Compound	Symmetry	Case	experiment	Theory	Remark	Result
gamma-copper(I) iodide	-	-	electron mass 0.3 m_e (γ, zincblende)	DFT-LDA	-	electron effective mass 0.14 electron masses
Cd2HgS2Se	#156	at 1.5 GPa	-	DFT (PBE)	-	lattice constant a 4.236 Å; lattice constant c 20.74 Å; density 5.859 g/cm³; mean distance to the nearest neighbour 2.582 Å; shortest distance from Se to its first shell of neighbours 2.631 Å; longest distance from Se to its first shell of neighbours 2.665 Å
yttrium nickel silicide YNi2Si2	#139	at 8 GPa	YNi2Si2 (I4/mmm) at ambient pressure: a = 3.963, c = 9.544 Å (powder X-ray diffraction)	DFT (PBEsol)	-	lattice constant a 3.857 Å; lattice constant c 9.319 Å; density 6.286 g/cm³; mean distance to the nearest neighbour 2.392 Å; shortest distance from Si to its first shell of neighbours 2.248 Å; longest distance from Si to its first shell of neighbours 2.351 Å
MnCoNi2	Pmmm	-	-	WC	-	density of states within about 0.4 eV of the Fermi level 1.284 states/eV per atom; largest spin moment on one atom 2.715 μB
In2PAs	P-4m2	+2.4% biaxial strain in the (001) plane	-	revTPSS	-	calculated band gap 0.00 eV
TeMoO6	P4/mmm	-	-	PET-OMAD-S (machine-learned potential)	-	volume 14.3 Å³ per atom
TaNbAsP	Imm2	+2% biaxial strain in the (001) plane	-	DFT (PBE)	-	calculated band gap 0.00 eV
Sn2CGe	#6	at 6 GPa	-	r2SCAN meta-GGA	doubtful	density of states within about 0.2 eV of the Fermi level 0.351 states/eV per atom